First-principles data

Task: estimate the PBEsol result for orthorhombic Ge₂SiN₄ in Imma (relaxed from Imma structure 1).
Answer: calculated smallest direct gap 2.306 eV

Q: What does HSE06 give for tetragonal C₃Si in P4̄m2 (-2% biaxial strain parallel to (001))?
A: The calculated smallest direct gap is 2.943 eV.

Q: What does HSE06 give for cubic NaTaO3 in Pm-3m (+3% uniaxial strain along [001], other dimensions held)?
A: The calculated smallest direct gap is 4.277 eV.
When unstrained NaTaO3 (orthorhombic perovskite, Pnma) is measured, the band gap is 4.0 eV.

Q: What does HSE06 give for ScSi2NbO8 in I-4m2?
A: The calculated smallest direct gap is 4.574 eV.

Q: What does LAK give for monoclinic SnK₂GeCl₆ in Pm (+0.75% biaxial strain parallel to (100))?
A: The calculated smallest direct gap is 3.465 eV.

Task: estimate the PBEsol result for Cu2InAlO4 in C2/m.
Answer: calculated smallest direct gap 1.147 eV

Q: What does GW (G₀W₀@LDA) give for rutile-type calcium bromide?
A: The calculated smallest direct gap is 6.703 eV.

Task: estimate the optB88-vdW result for InAl5Sb6 in Pmm2.
Answer: calculated smallest direct gap 1.052 eV

Q: What does PBE give for tetragonal Hf₂LaKO₆ in P4/mmm?
A: The calculated smallest direct gap is 3.640 eV.

Task: estimate the HSE06 result for orthorhombic titanium dioxide (TiO₂) in Pnma.
Answer: calculated smallest direct gap 4.911 eV
As measured, TiO2 (anatase, I41/amd) has a smallest direct gap of 3.5 eV.

Q: What does HSE06@PBE give for monoclinic Cd₂PbS₃ in Cc (-3.6% uniaxial strain parallel to [010])?
A: The calculated smallest direct gap is 2.753 eV.

Q: What does PBE+D4 give for monoclinic aluminium phosphate (AlPO₄) in P2₁ (-1.5% biaxial strain parallel to (010))?
A: The calculated smallest direct gap is 5.525 eV.

Task: estimate the HSE06 result for α-GeSe in Pnma (-1.5% uniaxial strain along [001]).
Answer: calculated smallest direct gap 1.420 eV
When unstrained GeSe (orthorhombic layered, Pnma) is measured, the smallest direct gap is 1.21 eV (300 K, photoreflectance).

Q: What does HSE06@PBE give for cubic Pb₂MgTeO₆ (+1% equibiaxial strain in (001), other strain components zero)?
A: The calculated smallest direct gap is 3.789 eV.

Task: estimate the PBE0 result for CdHgSnSe4 in I-4.
Answer: calculated smallest direct gap 1.793 eV

Q: What does r2SCAN give for hexagonal MoSnS₄ in P6̄m2 (-1% biaxial strain parallel to (0001))?
A: The calculated smallest direct gap is 1.307 eV.